Computed values

ordered LiInSe1.5S0.5 (C2, #5) by r²SCAN+rVV10 shifted to the HSE06 gap → refractive index along the b axis at 589 nm 2.44, principal refractive index at 589 nm (18° from a) 2.45, refractive index at 589 nm at 45° to the c axis 2.46
Sr2ScAlSe5 (Cmc21, #36) by r²SCAN+rVV10 shifted to the HSE06 gap → index of refraction for a-polarized light (589 nm) 2.62, refractive index along the b axis at 589 nm 2.56, refractive index n_c at 589 nm 2.56
CsAgH2I4 (I222) by r²SCAN+rVV10 shifted to the HSE06 gap → index of refraction for a-polarized light (589 nm) 2.21, refractive index along the b axis at 589 nm 2.09, refractive index n_c at 589 nm 1.88
Rb2GaSb2 (Pnma, #62) by r²SCAN+rVV10 shifted to the HSE06 gap → index of refraction for a-polarized light (589 nm) 4.12, refractive index along the b axis at 589 nm 2.46, refractive index n_c at 589 nm 3.22
RbCo2PdBr8 (P-1) by r²SCAN+U+rVV10 shifted to the HSE06 gap → refractive index at 589 nm at 30° to the c axis 2.21, principal refractive index at 589 nm (46° from a) 2.42, 589 nm refractive index along an indicatrix axis inclined at 21° to b 2.66
Rb2HoPuTe4 (P2/m, #10) by r²SCAN+rVV10 shifted to the HSE06 gap → refractive index (589 nm, nearly ⊥ ab plane) 2.41, principal refractive index at 589 nm (4° from a) 2.73, refractive index along the b axis at 589 nm 2.76
YAcO2S (P4mm, #99) by r²SCAN shifted to the HSE06 gap → refractive index for 589 nm light polarised normal to the c axis 2.10, refractive index n_c at 589 nm 2.09
Ba11P10 (Immm, #71) by r²SCAN+rVV10 shifted to the HSE06 gap → index of refraction for a-polarized light (589 nm) 3.72, refractive index along the b axis at 589 nm 3.72, refractive index n_c at 589 nm 3.81
Ra3SrBi2O9 (P-3m1, #164) by r²SCAN shifted to the HSE06 gap → refractive index for 589 nm light polarised normal to the c axis 2.46, refractive index n_c at 589 nm 2.38
Na2Pa2O5Cl2 (I4/mmm, #139) by r²SCAN shifted to the HSE06 gap + spin-orbit coupling → refractive index for 589 nm light polarised normal to the c axis 1.84, refractive index n_c at 589 nm 1.82
Sr2TaN3 (C2/c, #15) by r²SCAN shifted to the HSE06 gap → principal refractive index at 589 nm (18° from a) 2.39, refractive index at 589 nm at 15° to the c axis 2.42, refractive index along the b axis at 589 nm 2.42
alpha-tin monosulfide by r²SCAN+rVV10 shifted to the HSE06 gap → index of refraction for a-polarized light (589 nm) 4.12, refractive index along the b axis at 589 nm 4.66, refractive index n_c at 589 nm 4.26; vs expt.: SnS (Pnma): refractive index 3.6 (single crystal, doped, infrared reflectivity)
CsTl3In2Cl6 (C2/m, #12) by r²SCAN+rVV10 shifted to the HSE06 gap → refractive index (589 nm, nearly ⊥ ab plane) 2.27, refractive index along the b axis at 589 nm 2.32, principal refractive index at 589 nm (6° from a) 2.32
Ba5SrLa2Fe4O15 (Cc, #9) by r²SCAN+U shifted to the HSE06 gap → refractive index n_c at 589 nm 2.03, index of refraction for a-polarized light (589 nm) 2.06, refractive index along the b axis at 589 nm 2.06
FeMo2S4 (C2/c, #15) by r²SCAN shifted to the HSE06 gap → refractive index at 589 nm at 41° to the c axis 3.64, principal refractive index at 589 nm (16° from a) 4.09, refractive index along the b axis at 589 nm 5.09
Rb2Pb4O7 (P-1, #2) by r²SCAN shifted to the HSE06 gap → 589 nm refractive index along an indicatrix axis inclined at 11° to b 2.23, index of refraction for a-polarized light (589 nm) 2.33, refractive index at 589 nm at 25° to the c axis 2.36
Cs2SnSb2 (Ibam, #72) by r²SCAN+rVV10 shifted to the HSE06 gap → index of refraction for a-polarized light (589 nm) 2.80, refractive index along the b axis at 589 nm 2.93, refractive index n_c at 589 nm 3.35
C8H6Br2O4 (P21/c, #14) by r²SCAN+rVV10 shifted to the HSE06 gap → principal refractive index at 589 nm (58° from a) 1.91, refractive index at 589 nm at 27° to the c axis 2.17, refractive index along the b axis at 589 nm 2.32
Rb2IrCl4F2 (C2/m, #12) by r²SCAN+rVV10 shifted to the HSE06 gap → index of refraction at 589 nm approximately perpendicular to the bc-plane 1.38, refractive index at 589 nm at 9° to the c axis 1.73, refractive index along the b axis at 589 nm 1.75
Ba2TeSe4 (P21/m, #11) by r²SCAN+rVV10 shifted to the HSE06 gap → refractive index at 589 nm at 27° to the c axis 3.20, refractive index along the b axis at 589 nm 3.53, principal refractive index at 589 nm (45° from a) 4.29
RbHoSnTe3 (P21/m, #11) by r²SCAN+rVV10 shifted to the HSE06 gap → refractive index along the b axis at 589 nm 3.48, refractive index at 589 nm at 16° to the c axis 2.94, principal refractive index at 589 nm (35° from a) 3.20
ordered Rb0.5Na0.5CuF4 (I-4, #82) by r²SCAN shifted to the HSE06 gap → refractive index for 589 nm light polarised normal to the c axis 1.79, refractive index n_c at 589 nm 1.41
C26H24N6O4 (P-1) by r²SCAN+rVV10 shifted to the HSE06 gap → 589 nm refractive index along an indicatrix axis inclined at 33° to b 1.56, principal refractive index at 589 nm (28° from a) 1.90, refractive index at 589 nm at 35° to the c axis 2.42
C6H14N4O4S (C2/c, #15) by r²SCAN+rVV10 shifted to the HSE06 gap → refractive index at 589 nm at 8° to the c axis 1.59, refractive index along the b axis at 589 nm 1.63, index of refraction at 589 nm approximately perpendicular to the bc-plane 1.69
Mg2Ni2Ta2O9 (P-3c1, #165) by r²SCAN+U shifted to the HSE06 gap → refractive index for 589 nm light polarised normal to the c axis 2.06, refractive index n_c at 589 nm 2.01
Nd2ZrSe5 (Pnma, #62) by r²SCAN shifted to the HSE06 gap → index of refraction for a-polarized light (589 nm) 3.46, refractive index along the b axis at 589 nm 3.67, refractive index n_c at 589 nm 3.45
Na5AgGe2S7 (C2/c, #15) by r²SCAN shifted to the HSE06 gap → principal refractive index at 589 nm (50° from a) 2.16, refractive index at 589 nm at 36° to the c axis 2.22, refractive index along the b axis at 589 nm 2.24
Mg2UO2(PO4)2 (C2/m, #12) by r²SCAN shifted to the HSE06 gap → refractive index at 589 nm at 10° to the c axis 1.72, refractive index along the b axis at 589 nm 1.80, index of refraction at 589 nm approximately perpendicular to the bc-plane 1.81
VHBr4 (C2/c, #15) by r²SCAN+U+rVV10 shifted to the HSE06 gap → refractive index at 589 nm at 23° to the c axis 2.02, refractive index along the b axis at 589 nm 2.02, principal refractive index at 589 nm (21° from a) 2.23
GdBiO2Br2 (P4mm, #99) by r²SCAN+rVV10 shifted to the HSE06 gap → refractive index for 589 nm light polarised normal to the c axis 2.40, refractive index n_c at 589 nm 2.26
CsGdSe4 (P4/nbm, #125) by r²SCAN+rVV10 shifted to the HSE06 gap → refractive index for 589 nm light polarised normal to the c axis 3.11, refractive index n_c at 589 nm 2.39
silver tetrachloropalladate (Cmce, #64) by r²SCAN shifted to the HSE06 gap → index of refraction for a-polarized light (589 nm) 2.24, refractive index along the b axis at 589 nm 2.28, refractive index n_c at 589 nm 2.30